{"compound": "defect chalcopyrite CdAl2Te4", "system": "+2% uniaxial strain along [100]", "method": "PBE0@PBE", "calculated band gap [eV]": 2.89}
{"compound": "cubic ordered Ba0.5Sr0.5TiO3", "space_group": "Fm-3m, #225", "method": "DFT (PBE)", "calculated band gap [eV]": 1.75, "expt.": "Ba0.5Sr0.5TiO3 (alloy, Pm-3m): optical gap 3.05 eV (film, spin-coated at 5500 rpm on Si, annealed at 850 C, Tauc plot from reflectance)"}
{"compound": "Sb2STe2", "system": "isolated sheet", "method": "PBE0@PBE", "calculated band gap [eV]": 1.79}
{"compound": "trigonal Bi5AsSe3Te3", "space_group": "P3m1, #156", "system": "+3% biaxial strain in the (0001) plane", "method": "hybrid DFT (HSE06)", "remark": "doubtful: the k-points may have missed a band edge, or a crossing of bands", "calculated band gap [eV]": 0.29}
{"compound": "GaPbTe", "space_group": "R-3m", "system": "-1% biaxial strain in the (0001) plane", "method": "r²SCAN+rVV10", "calculated band gap [eV]": 0.00}
{"compound": "InAlAsSb", "space_group": "R3m", "method": "GW (G0W0 from PBE)", "calculated band gap [eV]": 0.66}
{"compound": "trigonal ordered Na0.5Li0.5S", "space_group": "P-3m1, #164", "method": "WC", "calculated band gap [eV]": 1.09}
{"compound": "ilmenite-type lithium tantalate", "method": "DFT (r2SCAN)", "calculated band gap [eV]": 4.89, "expt.": "LiTaO3 (R3c): band gap 4.7 eV"}
{"compound": "orthorhombic ordered Ta1.5Nb1.5Zn2", "space_group": "Amm2, #38", "method": "DFT (PBE)", "calculated band gap [eV]": 0.00}
{"compound": "tetragonal Bi3InN4", "space_group": "I4/mmm, #139", "system": "on the lattice of Y3InN4", "method": "HSE03", "calculated band gap [eV]": 0.00}
{"compound": "trigonal ordered Ge0.5Si0.5O2", "space_group": "P321, #150", "system": "-2.4% biaxial strain in the (0001) plane", "method": "GLLB-SC", "calculated band gap [eV]": 7.11}
{"compound": "rhombohedral In6GaTe6Se", "space_group": "R3m, #160", "system": "+1% biaxial strain in the (0001) plane", "method": "DFT (PBE)", "calculated band gap [eV]": 0.00}
{"compound": "orthorhombic Ti2Ta2Ru5Al", "space_group": "Amm2, #38", "system": "+1% uniaxial strain along [001]", "method": "DFT (PBEsol)", "calculated band gap [eV]": 0.00}
{"compound": "trigonal AlBNP", "space_group": "P3m1, #156", "method": "LAK", "calculated band gap [eV]": 2.02}
{"compound": "cubic Cu2AuAl", "space_group": "Fm-3m, #225", "system": "at 5 GPa", "method": "DFT (PBE)", "calculated band gap [eV]": 0.00}
{"compound": "hexagonal W2MoC3", "space_group": "P-6m2, #187", "system": "+2% uniaxial strain along [11-20], other dimensions held", "method": "DFT (PBE)", "calculated band gap [eV]": 0.00}
{"compound": "α-cesium lead iodide", "space_group": "Pm-3m, #221", "method": "PBEsol0", "calculated band gap [eV]": 2.34}
{"compound": "monoclinic TiHf2NbC4", "space_group": "C2/m, #12", "system": "+1.6% biaxial strain in the (100) plane, other dimensions held", "method": "DFT (r2SCAN)", "calculated band gap [eV]": 0.00}
{"compound": "h-boron nitride", "system": "-0.8% uniaxial strain along [11-20]", "method": "GW (G0W0 from PBE)", "calculated band gap [eV]": 5.10, "expt.": "unstrained BN (hexagonal, P63/mmc): band gap 6.4 eV (approximate)"}
{"compound": "monoclinic SnSSe", "space_group": "Cm, #8", "method": "PBE+D3(BJ)", "calculated band gap [eV]": 0.68, "expt.": "SnSSe (alloy, P-3m1): band gap 1.59 eV (nanostructure, diffuse reflectance)"}
{"compound": "rhombohedral KCu3O2", "space_group": "R-3m, #166", "system": "on the lattice of AgCu3O2", "method": "DFT (PBEsol)", "calculated band gap [eV]": 2.09}
{"compound": "rhombohedral Bi2Se3", "space_group": "R-3m", "system": "+2% biaxial strain in the (0001) plane", "method": "hybrid DFT (HSE06)", "calculated band gap [eV]": 0.45, "expt.": "unstrained Bi2Se3 (rhombohedral alpha, R-3m): band gap 0.35 eV"}
{"compound": "trigonal ordered Mg0.5Zn0.5O", "space_group": "P3m1, #156", "method": "vdW-DF-cx", "calculated band gap [eV]": 1.83, "expt.": "Mg0.5Zn0.5O (alloy): band gap 4.5 eV (film, metastable solid solution)"}
{"compound": "orthorhombic InGaAsBi", "space_group": "Pmm2, #25", "method": "DFT (LDA)", "calculated band gap [eV]": 0.00}
{"compound": "fcc copper", "system": "+2.4% uniaxial strain along [111], other dimensions held", "method": "DFT (LDA)", "calculated band gap [eV]": 0.00, "expt.": "unstrained Cu (Fm-3m): band gap 0 eV (a metal, no gap)"}
{"compound": "trigonal Ti2Pt3S2Se8", "space_group": "P-3m1, #164", "system": "on the lattice of Zr2Pt3S2Se8", "method": "DFT (LDA)", "calculated band gap [eV]": 0.00}
{"compound": "cubic aluminum nitride", "space_group": "F-43m, #216", "method": "hybrid DFT (HSE06)", "calculated band gap [eV]": 4.57, "expt.": "band gap 5.34 eV (zincblende)"}
{"compound": "tetragonal NiAg2Cu4", "space_group": "I4mm, #107", "system": "-4.5% biaxial strain in the (001) plane", "method": "vdW-DF-C09", "calculated band gap [eV]": 0.00}
{"compound": "ScInGaN3", "space_group": "P3m1", "system": "+2.25% uniaxial strain along [1-100]", "method": "GW (G0W0 from PBE)", "calculated band gap [eV]": 1.19}
{"compound": "Cd2Bi", "space_group": "P6/mmm", "method": "DFT (PBE)", "calculated band gap [eV]": 0.00}
{"compound": "AgNO3", "space_group": "R-3c", "method": "HSEsol", "calculated band gap [eV]": 3.31}
{"compound": "PbCdSSe", "space_group": "P63mc", "system": "-2.25% uniaxial strain along [0001], other dimensions held", "method": "DFT (PBE)", "calculated band gap [eV]": 1.12}